Calculated properties

Compound, Symmetry, Case, Functional, Remark, Result, observed
La2Bi4O9, C2, -, DFT (r2SCAN), -, total (electronic + ionic) dielectric constant 39.9, -
ZnGaPS, R3m, temperature: 300, r²SCAN+rVV10, -, "lattice thermal conductivity along the most conductive direction at 300 K (BTE, r2SCAN) 36.05 W/(m K); average LTC at 300 K excluding isotope scattering, from r2SCAN Boltzmann transport calculations 36.05 W/(m K); τ_4ph⁻¹/τ_tot⁻¹ for heat-carrying modes (r2SCAN-BTE, T = 300 K) 11.5 %; κ-weighted median phonon MFP (r2SCAN, BTE, 300 K) 465.4 nm; lattice thermal conductivity along the a axis at 300 K from the Boltzmann transport equation with r2SCAN 33.46 W/(m K); phonon thermal conductivity along b at 300 K from r²SCAN Boltzmann transport calculations 33.46 W/(m K)", -
BaIn2Ge2, P-3m1, -, "r²SCAN, with independent particles", -, thin-film extinction coefficient (k) at λ = 193 nm 2.00; film refractive index at 193 nm 0.64, -
Li4Hg3Pb, P4/mmm, -, "r²SCAN+rVV10, with independent particles", -, thin-film extinction coefficient (k) at λ = 365 nm 2.87; film refractive index at 365 nm 0.50, -
Sc2Sn2O7, Pmmn, -, DFT (r2SCAN), -, density 5.78 g/cm3; energy above the convex hull of competing phases 141 meV atom⁻¹; atomisation energy per atom 5.76 eV/atom, -
SrRuO4, I41/a, -, r²SCAN+U, -, total magnetic moment per atom 0.00 μB per atom, -
rubidium trifluoromethoxide, P2_1/c, -, HSE06+D3, -, volume 15.5 Å³ per atom, -
PrCu2Sn2, I4/mmm, (116) surface, r²SCAN+rVV10, -, electron work function 4.03 eV, -
La2Ni2Si, Immm, -, r²SCAN+rVV10, -, total magnetic moment per atom 0.00 μB per atom, -
TaV4Sb4, I4/m, -, r²SCAN+rVV10, -, bulk elastic modulus 61 GPa, -
Na2ZnO2, P2_1/c, (11-1) surface plane, DFT (r2SCAN), -, surface energy 0.69 J m⁻², -
MgBe2N2, P-3m1, -, DFT (r2SCAN), -, formation energy -1.21 eV/atom, -
diamond (carbon), -, -, DFT (r2SCAN), -, EPC constant λ at a p-type doping level of 0.05 holes/atom (r2SCAN) 0.397; logarithmic average phonon frequency ω_log at 0.05 holes per atom in r2SCAN 121.8 meV; anisotropic Tc at a doping of 0.05 holes per atom (r2SCAN) 4.7 K; superconducting Tc at 0.05 holes/atom (r2SCAN) 5.3 K, "C (diamond, Fd-3m): superconducting temperature = 11.4 K (heavily boron-doped)"
CuCdVO4, Cmcm, -, the Bethe-Salpeter equation for an X-ray absorption spectrum (on r²SCAN's bands), at one of O's 2 sites, σ_abs at the first O K-edge XAS peak (BSE) 2.06 Mb, -
Hf3MoZn2, P-3m1, (12-32) surface, DFT (r2SCAN), -, surface energy 2.24 J m⁻², -
cubic Zn2Ti3O8, -, (100) surface plane, DFT (r2SCAN), -, surface energy 1.03 J m⁻², -
Sr2GeS4, P2_1/m, -, DFT (r2SCAN), -, total magnetic moment per atom 0.00 μB per atom, -
SrMg2Ga2N4, P4/m, -, a symmetry test for piezoelectricity, -, "maximum electromechanical coupling coefficient k_t² 0.0 %; piezoelectric charge coefficient d33 along the direction of its maximum 0.0 pC/N; absolute c-axis piezoelectric strain coefficient d33 0.0 pC/N; largest e33 over all crystal orientations 0.00 C m⁻²; max. clamped-film piezoelectric constant e31,f 0.00 C m⁻²; piezoelectric voltage coefficient g33 along the direction of its maximum 0.0 mV m/N", -
spinel MnFe2O4, Fd-3m, -, hybrid DFT (HSE06), -, highest Γ-point phonon frequency without LO–TO splitting (HSE06) 649 1/cm; band strength A of the most intense infrared absorption with the HSE06 hybrid functional 4105 km/mol per formula unit; total IR intensity per unit volume (HSE06) 73.07 km/mol per Å³; HSE06 intensity of the strongest IR band as a share of the total IR intensity 73 %; position of the strongest IR peak (HSE06) 289 1/cm, "MnFe2O4 (Fd-3m): highest zone-centre phonon = 609 cm⁻¹ (nanostructure, 6 nm, Raman)"
C54 TiGe2, Fddd, -, DFT (PBEsol), -, volume 15.5 Å³ per atom, volume = 15.97 Å³/atom (diffraction)
CdSc2Se4, Fd-3m, -, DFT (r2SCAN), -, bulk elastic modulus 64 GPa, -
AuSb, Fm-3m, -, DFT (r2SCAN), -, shear modulus μ 24 GPa; elastic modulus 65 GPa, -
RaTa2O6, Cmcm, -, DFT (r2SCAN), -, formation energy -3.25 eV/atom, -
Mg3SeS2, P-3m1, -, G0W0@r²SCAN, -, calculated G₀W₀ quasiparticle gap to which the spectrum is aligned 3.95 eV; calculated G₀W₀ gap 3.95 eV, -